[r2SCAN+D3(BJ)] S1 Se3 Ti1 W1 (P3m1, #156): V/N = 20.5 Å³/atom
[TM] Al1 Pt2 Ti3 (P4/mmm, #123): V/N = 15.4 Å³/atom
[DFT-r2SCAN] In1 Mg1 Zn2 (Cmmm, #65): V/N = 18.9 Å³/atom
[r2SCAN+rVV10] B1 Hf3 N2 (Immm, #71), (001) biaxial strain, ε = -1.5%: V/N = 12.0 Å³/atom
[MACE-MPA-0+D3(BJ) (machine-learned potential)] BaPbI (R-3m), +3% uniaxial strain along [11-20]: V/N = 42.6 Å³/atom
[DFT-HSE06] wolframite-type MgWO4 (P2/c, #13), (001) biaxial strain, ε = +2%: V/N = 11.2 Å³/atom; vs experiment: unstrained MgWO4 (P2/c): volume 10.98 Å³/atom (diffraction)
[DFT-r2SCAN] In2SbBi (P-4m2): V/N = 36.9 Å³/atom
[CHGNet 0.3.0 (machine-learned potential)] beta′-MoO3, (001) biaxial strain, ε = -1%: V/N = 14.7 Å³/atom; vs experiment: unstrained MoO3 (P21/c): volume 13.18 Å³/atom (diffraction)
[PET-OMat-S (machine-learned potential)] Ca3 Cu2 Mg1 (P4/mmm, #123), (100) biaxial strain, ε = +0.5%: V/N = 25.4 Å³/atom
[DFT-PBEsol] Ba1 Ni1 Sb2 V1 (I-4m2, #119): V/N = 24.0 Å³/atom
[WC] Rb1 Sc1 Se2 (R-3m, #166): V/N = 26.7 Å³/atom
[DFT (LDA)] Ge1 Pd1 S4 (P2/m, #10), at 4 GPa: V/N = 17.0 Å³/atom
[SG4] MgCd2ZnO4 (Amm2): V/N = 13.9 Å³/atom
[r2SCAN-L] Ag1 Al2 Cu3 (P3m1, #156): V/N = 14.0 Å³/atom
[GFN1-xTB (tight binding)] As1 In6 P4 Sb1 (P3m1, #156): V/N = 27.9 Å³/atom
[DFT-r2SCAN] Br3 Cl2 Nb1 Rb2 Se1 (Fmm2, #42): V/N = 31.8 Å³/atom
[r2SCAN+SOC] Fr1 Se2 Y1 (R-3m, #166): V/N = 33.4 Å³/atom
[DFT-PBEsol] In2Al3As3P2 (Imm2): V/N = 23.8 Å³/atom
[DFT-PBEsol] Hg3STeSe (P21): V/N = 29.3 Å³/atom
[DFT-PBEsol] As1 B2 P1 (I-42d, #122), -3% [110] uniaxial strain: V/N = 12.2 Å³/atom
[r2SCAN+D4] ZnAlBO4 (I-4), +0.8% biaxial strain in the (001) plane: V/N = 10.1 Å³/atom
[PBEsol+D3] Cd1 Cs1 Na1 S2 (I-4m2, #119): V/N = 26.6 Å³/atom
[HSE06+D3(BJ)] VS2 (R3m): V/N = 16.2 Å³/atom
[PET-MAD-S 1.6+D3(BJ) (machine-learned potential)] MgCd3Te4 (Pmm2): V/N = 34.1 Å³/atom